PtCr2B2 (space group Immm, #71); MACE-MPA-0 (machine-learned potential) (remark: not the ground state); average volume per atom: 10 Å³/atom
CuCoTi (space group I4mm, #107), +0.8% biaxial strain in the (001) plane; DFT (PBEsol); average volume per atom: 12 Å³/atom
N (space group P-1), -1.5% uniaxial strain along [010]; MACE-MPA-0+D3(BJ) (machine-learned potential); average volume per atom: 24 Å³/atom
Ga2PdRh2MnTi2 (space group P-4m2, #115); DFT (PBEsol); average volume per atom: 14 Å³/atom
CuGa2PS2 (space group I-4m2), +4.5% uniaxial strain along [001]; revTPSS; average volume per atom: 20 Å³/atom
Zn8Mg (space group I4/mmm, #139); DFT-LDA; average volume per atom: 14 Å³/atom
Cd5Se4Te (space group R3m); PET-MAD-S 1.6 (machine-learned potential); average volume per atom: 30 Å³/atom
AlNa2H5 (space group P4/mmm, #123), +2.4% biaxial strain in the (110) plane; SevenNet-0 (machine-learned potential); average volume per atom: 12 Å³/atom
Hf8Zn (space group I4/mmm); PET-MAD-S 1.6 (machine-learned potential); average volume per atom: 21 Å³/atom
LaCaPTe (space group R3m, #160); HSE12; average volume per atom: 30 Å³/atom
C6H10S2 (space group P2_1/c, #14), +0.75% biaxial strain in the (001) plane; PET-OMAD-S+D3(BJ) (machine-learned potential); average volume per atom: 10 Å³/atom
4H-tin(IV) sulfide; r2SCAN+rVV10; average volume per atom: 23 Å³/atom
LuSe2 (space group Pmmn, #59), +1.5% uniaxial strain along [100]; PET-OMat-S (machine-learned potential); average volume per atom: 22 Å³/atom
Hf4Si2CN (space group P-3m1, #164); hybrid DFT (HSE06); average volume per atom: 15 Å³/atom
L12 Pd3Ti, -3% biaxial strain in the (111) plane; DFT (PBEsol); average volume per atom: 14 Å³/atom; vs experiment: unstrained Pd3Ti (Pm-3m): volume = 13.94 Å³/atom (diffraction)
Ti2LaB2 (space group I4/mmm, #139); DFT (PBEsol); average volume per atom: 16 Å³/atom
MoWNbS6 (space group P3m1, #156), +1.5% uniaxial strain along [11-20]; GFN1-xTB (tight binding) (remark: doubtful: it relaxed to a cell whose proportions differ from the given one's by over 8%); average volume per atom: 17 Å³/atom
PbBa2Te3 (space group P-3m1, #164), -2% biaxial strain in the (0001) plane; DFT (r2SCAN); average volume per atom: 40 Å³/atom
CuCdGe2As4 (space group I-4), +2.4% biaxial strain in the (001) plane; PET-MAD-S 1.6 (machine-learned potential); average volume per atom: 24 Å³/atom
SnMg4S3Te2 (space group R3m, #160); rev-vdW-DF2; average volume per atom: 22 Å³/atom
Sc2S3 (scandium sesquisulfide) (space group Fddd, #70); r2SCAN+D3(BJ); average volume per atom: 21 Å³/atom
Tl3AgNa2S6 (space group C2/m, #12); PET-MAD-S 1.6 (machine-learned potential); average volume per atom: 22 Å³/atom
Cd5MgS4Te2 (space group P3m1, #156); BEEF-vdW; average volume per atom: 29 Å³/atom
AgAsF4 (space group P4/mmm, #123); hybrid DFT (HSE06); average volume per atom: 13 Å³/atom